First-principles data

Q: What does DFT-r2SCAN give for FeMnO6Ta (P-421m)?
A: The computed band gap is 0.80 eV.

Task: estimate the r2SCAN+rVV10 result for Heusler MnPd2Sn.
Answer: computed band gap 0.00 eV

Task: estimate the DFT-r2SCAN result for Mg2Mo3O11 (P3).
Answer: computed band gap 2.62 eV

Task: estimate the DFT-HSE06 result for Bi2CuI3O2 (P4/nmm).
Answer: computed band gap 1.00 eV

Q: What does r2SCAN+U give for CoCuF6Mn (C2)?
A: The computed band gap is 0.54 eV.

Task: estimate the DFT-HSE06 result for Hg3F2 (I4/mmm).
Answer: computed band gap 0.90 eV

Task: estimate the DFT-r2SCAN result for FeP4Si4 (P1).
Answer: computed band gap 1.29 eV
Measurements on it find a band gap of 1.18 eV (powder, diffuse reflectance).

Task: estimate the r2SCAN+U result for Fe4K3O8 (P-4).
Answer: computed band gap 0.78 eV